First-principles data

Crystal & Symmetry & Case & Theory & Remark & Result & expt. \\
\hline
MnCo$_3$ & P6$_3$/mmc, #194 & (0001) biaxial strain, ε = +2% & BLYP+SOC & doubtful & density of states within about 0.2 eV of the Fermi energy 1.274 states/eV per atom; maximum atom-resolved spin moment 1.995 Bohr magnetons; maximum absolute local orbital moment 0.030 Bohr magnetons & unstrained Co0.75Mn0.25 (alloy, Fm-3m): ordered moment = 0.6 μB (for Co, average moment) \\
Pt$_2$Ni$_3$Al$_5$ & P4/mmm, #123 & - & LDA & - & density of states within about 0.2 eV of the Fermi energy 0.383 states/eV per atom & - \\
Pb$_3$Zn$_2$Te$_5$ & R-3m, #166 & - & r²SCAN & - & density of states within about 0.2 eV of the Fermi energy 0.075 states/eV per atom & - \\
Ba2Pd3O5 & Cmmm & at 15 GPa & PBEsol & - & density of states within about 0.2 eV of the Fermi energy 0.547 states/eV per atom & - \\
Ca$_2$Ni$_3$CuGaSi & P3m1, #156 & - & r²SCAN & - & density of states within about 0.2 eV of the Fermi energy 0.488 states/eV per atom; G$_H$ 39.04 GPa; Young's modulus E in the Hill approximation 100.4 GPa; c$_{11}$ 197.6 GPa; c$_{12}$ 71.60 GPa; c$_{13}$ 24.46 GPa & - \\
L12 Ni$_3$Sn & - & (001) biaxial strain, ε = +1% & HSEsol & doubtful: the average over energy may be far from the value at the Fermi level itself, and can even change the other way & density of states within about 0.2 eV of the Fermi energy 0.372 states/eV per atom & - \\
TiIrCuIn & F-43m & - & optPBE-vdW & - & density of states within about 0.2 eV of the Fermi energy 0.889 states/eV per atom; Fermi-surface average of v$_F$ 2.756 10⁵ m/s; G$_H$ 27.74 GPa; Young's modulus E in the Hill approximation 78.55 GPa; c$_{11}$ 167.0 GPa; c$_{12}$ 149.6 GPa & - \\
Pd$_2$Pt$_4$Ge$_3$ & Amm2, #38 & +1% [010] uniaxial strain & r2SCAN+rVV10 & - & density of states within about 0.2 eV of the Fermi energy 0.220 states/eV per atom & - \\
ZrNbSi$_2$Bi$_2$ & P4mm, #99 & +1.2% [001] uniaxial strain & HSE06 & doubtful & density of states within about 0.2 eV of the Fermi energy 0.232 states/eV per atom & - \\
In$_2$B$_3$N$_3$P$_2$ & I-4m2, #119 & - & PBEsol & - & density of states within about 0.2 eV of the Fermi energy 0.311 states/eV per atom & - \\
ZrTaAu$_8$ & Cmmm, #65 & - & HSE06 & - & density of states within about 0.2 eV of the Fermi energy 0.400 states/eV per atom & - \\
PbGe3 & P-4m2 & +1% biaxial strain in the (110) plane & r²SCAN & - & density of states within about 0.2 eV of the Fermi energy 0.086 states/eV per atom; strain energy per atom 1.354 meV/atom; average in-plane stress (σ$_{xx}$ + σ$_{yy}$)/2 (tensile > 0) 0.860 GPa & - \\
SrZn5 & F-43m & on the lattice of SrAg5 & HSE06 & - & density of states within about 0.2 eV of the Fermi energy 0.418 states/eV per atom; c$_{11}$ 17.91 GPa; c$_{12}$ 31.09 GPa; c$_{44}$ -2.26 GPa & - \\
Ti$_3$Ir$_2$PdGaAl$_2$ & Amm2, #38 & - & MS-PBEl & - & density of states within about 0.2 eV of the Fermi energy 0.270 states/eV per atom & - \\
Ru2RhAl & P4/mmm & - & HSE06 & - & density of states within about 0.2 eV of the Fermi energy 0.541 states/eV per atom; Fermi-surface average of v$_F$ 6.295 10⁵ m/s & - \\
TiNi6Al & Pmm2 & on the lattice of TiCu6Al & LDA & - & density of states within about 0.2 eV of the Fermi energy 1.009 states/eV per atom & - \\
Y$_2$Ag & P-62m, #189 & pressurized to 2 GPa & vdW-DF-cx & - & density of states within about 0.2 eV of the Fermi energy 0.812 states/eV per atom & - \\
La6GeAs2 & Amm2 & - & HSE06 & doubtful: the cells may differ in a second way, such as a distortion that only some of them made, so their differences needn't come from the stated change & density of states within about 0.2 eV of the Fermi energy 1.057 states/eV per atom & - \\
SrRu$_2$Ga$_5$ & Immm, #71 & sheared by +3% between the [010] and [100] axes & HISS & - & density of states within about 0.2 eV of the Fermi energy 0.395 states/eV per atom; strain energy per atom 2.572 meV/atom; shear stress τ 1.466 GPa & - \\
RuPtRhAl & F-43m & on the lattice of RuPtNiAl & AM05 & doubtful: the average over energy may be far from the value at the Fermi level itself, and can even change the other way & density of states within about 0.2 eV of the Fermi energy 1.350 states/eV per atom & - \\
SrTiSb$_2$ & R-3m, #166 & - & BLYP & - & density of states within about 0.2 eV of the Fermi energy 0.369 states/eV per atom; Fermi-surface average of v$_F$ 3.570 10⁵ m/s & - \\
Nb$_5$MoSn$_2$ & P-4m2, #115 & -3% biaxial (001) strain at constant perpendicular cell length & PBEsol & - & density of states within about 0.2 eV of the Fermi energy 0.906 states/eV per atom; strain energy per atom 49.66 meV/atom; average in-plane stress (σ$_{xx}$ + σ$_{yy}$)/2 (tensile > 0) -15.62 GPa & - \\
FeIr$_7$ & Fm-3m, #225 & - & r²SCAN & not the ground state & density of states within about 0.2 eV of the Fermi energy 0.710 states/eV per atom; electron spin polarization in an energy window around E$_F$ -1.17 %; maximum atom-resolved spin moment 3.458 Bohr magnetons & - \\
RuCoNiCu$_2$Al$_5$ & Amm2, #38 & -1.2% [001] uniaxial strain & PBEsol & - & density of states within about 0.2 eV of the Fermi energy 0.312 states/eV per atom; maximum atom-resolved spin moment 0.095 Bohr magnetons; strain energy per atom 1.239 meV/atom; uniaxial stress (+ tensile, − compressive) -2.664 GPa & - \\
Ni$_3$Pd$_2$CuSn$_2$ & Pm, #6 & in the Ni$_3$Au$_2$CuSn$_2$ lattice & OFR2 & - & density of states within about 0.2 eV of the Fermi energy 0.613 states/eV per atom & - \\
MoIrCu$_4$ & F-43m, #216 & - & HSE06 & - & density of states within about 0.2 eV of the Fermi energy 0.544 states/eV per atom & - \\
triiron silicide & Fm-3m, #225 & -4.5% [111] uniaxial strain & HSE06 & - & density of states within about 0.2 eV of the Fermi energy 0.222 states/eV per atom; electron spin polarization in an energy window around E$_F$ 4.91 %; maximum atom-resolved spin moment 2.927 Bohr magnetons & unstrained Fe3Si (DO3 ordered, Fm-3m): ordered moment = 1.35 μB (for Fe, polarized neutron diffraction) \\
CuAl2-type iron distannide & - & (001) biaxial strain, ε = -2.4% & SCAN+rVV10 & - & density of states within about 0.2 eV of the Fermi energy 0.454 states/eV per atom; electron spin polarization in an energy window around E$_F$ -13.14 %; maximum atom-resolved spin moment 2.120 Bohr magnetons & unstrained FeSn2 (tetragonal, I4/mcm): ordered moment = 1.6 μB (for Fe, neutron diffraction) \\
elemental sulfur & I4/mmm, #139 & - & r2SCAN+D3(BJ)-ATM & - & density of states within about 0.2 eV of the Fermi energy 0.316 states/eV per atom; Fermi-surface average of v$_F$ 9.128 10⁵ m/s & - \\
ordered Ta$_{0.2}$Nb$_{0.8}$ & C2/m, #12 & - & GAM & - & density of states within about 0.2 eV of the Fermi energy 1.466 states/eV per atom & - \\
K$_2$ZrTaS$_6$ & Fm-3m, #225 & - & PBEsol & - & density of states within about 0.2 eV of the Fermi energy 0.375 states/eV per atom; G$_H$ 38.11 GPa; Young's modulus E in the Hill approximation 98.16 GPa; c$_{11}$ 175.0 GPa; c$_{12}$ 28.16 GPa; c$_{44}$ 23.77 GPa & - \\
V$_7$Fe & I4/mmm, #139 & - & r2SCAN+rVV10 & - & density of states within about 0.2 eV of the Fermi energy 1.061 states/eV per atom & - \\